Calculated properties

OFR2 predicts that Hf₂Au₃Cu (P4mm) has a volume of 17 Å³/atom.

PET-OMAD-S (machine-learned potential) predicts that SrO₂ (strontium dioxide) (C2/c) (at 2.5 GPa) has a volume of 14 Å³/atom. Experiment gives SrO2 (I4/mmm) at ambient pressure a volume of 13.76 Å³/atom (diffraction).

r²SCAN predicts that NaBiSn2O6 (R3) has a volume of 13 Å³/atom.

HSE06 predicts that TiIrCu (Cmcm) (at 7.5 GPa) has a volume of 13 Å³/atom.

PET-OMat-S (machine-learned potential) gives Pt₃Al (R-3m) a volume of 15 Å³/atom.

SevenNet-0 (machine-learned potential) predicts that CoIr3Sb4Te4 (R3) has a volume of 22 Å³/atom.

PBEsol predicts that NaLiLaScTe₄ (P2/m) has a volume of 29 Å³/atom.

HISS gives CdSnBi2 (I-42d) a volume of 37 Å³/atom.

LDA gives Zr₃TiBi₂Sb₂ (P3m1) a volume of 24 Å³/atom.

r2SCAN+rVV10 gives GeSbTe₃ (P2₁/m) (at 2 GPa) a volume of 29 Å³/atom.

vdW-DF-C09 gives Pd7In (Fm-3m) a volume of 15 Å³/atom.

PBEsol predicts that BaCdSe₂O₆ (R-3) has a volume of 16 Å³/atom. When BaCdSe2O6 (Pnma) is measured, the volume is 16.10 Å³/atom (273 K, diffraction).

r²SCAN gives Cs2Rb2AuI3 (Cmmm) a volume of 53 Å³/atom.

r²SCAN predicts that RbLiZnS2 (C2/c) has a volume of 22 Å³/atom.

SevenNet-l3i5 (machine-learned potential) gives BaRhCl6 (R-3m) a volume of 27 Å³/atom.

PBEsol predicts that VAs2 (C2/m) has a volume of 16 Å³/atom.